DFT results

We ran LDA on a sheet of W2S3Se (Cm) (1 layer) and found that its calculated energy gap is 1.78 eV. We ran PBE0@PBE on the (100) facet of HfZrO4 (Pmmn) (slab thickness = 5.4 Å) and found that its calculated energy gap is 5.06 eV. We ran GGA-PBE on the (001) surface of B20 NiSi (P213) (8.9 Å film) and found that its calculated energy gap is 0.00 eV. In the lab, bulk NiSi (Pnma) shows a band gap of 0 eV (metallic, no gap). We ran GGA-PBEsol on HfTiO4 (C2) and found that its calculated energy gap is 2.46 eV. In the lab, HfTiO4 (orthorhombic, Pbcn) shows an optical gap of 3.42 eV (film, annealed, indirect allowed transition, XPS Hf:Ti 0.38:0.62, optical absorption). We ran r2SCAN+rVV10 on TeSe2 (C2) and found that its calculated energy gap is 0.79 eV. When an isolated sheet of HfSnSe4 is calculated with HSEsol (remark: doubtful: the step to a band edge, which was taken from another method's bands, may not hold here), the calculated energy gap is 0.00 eV. When an isolated sheet of Bi2Te3 (R-3m) (1 ML) is calculated with HSE06@PBE, the calculated energy gap is 1.49 eV. Experimentally, Bi2Te3 (rhombohedral tetradymite, R-3m) has a band gap of 0.14 eV (film, 10 layers, 300 K, ARPES). When wurtzite ZnSe (P63mc) is calculated with HSE06@PBE, the calculated energy gap is 2.36 eV. Experimentally, it has a band gap of 2.8 eV (wurtzite). We ran PBE0@PBE on germanane (GeH) (P-3m1) and found that its calculated energy gap is 2.33 eV. We ran HSE on Ru2GeSi (P21) (remark: doubtful: the step to a band edge, which was taken from another method's bands, may not hold here) and found that its calculated energy gap is 0.56 eV. Measurements on RuSi0.5Ge0.5 (alloy, P213) find a band gap of 0.2 eV (electrical transport). We ran PBE+D3(BJ) on Sb2S3 (Pnma) and found that its calculated energy gap is 1.20 eV. In the lab, it shows a band gap of 1.62 eV. We ran LDA on YScInN3 (Imm2) and found that its calculated energy gap is 1.06 eV. When GeSi3 (Pmma) is calculated with HSE06@PBE, the calculated energy gap is 1.03 eV. We ran GGA-PBEsol on L10 NiPd (P4/mmm) and found that its calculated energy gap is 0.00 eV. When the (10-10) facet of wurtzite InN (P63mc) (slab thickness = 9.3 Å) is calculated with HSE, the calculated energy gap is 0.98 eV. Experimentally, bulk InN (wurtzite, P63mc) has a band gap of 0.7 eV (298 K, approximate). We ran LDA on Ta6SnSi (Pm-3) and found that its calculated energy gap is 0.00 eV.